{"formula": "Pt", "sg": "Fm-3m", "case": "(701) surface, unreconstructed, vicinal to (100)", "xc": "DFT (PBEsol)", "remark": "not checked against measurements", "work function φ [eV]": 5.71, "experiment": "Pt (Fm-3m): work function = 5.65 eV (photoelectric effect and contact potential difference)"}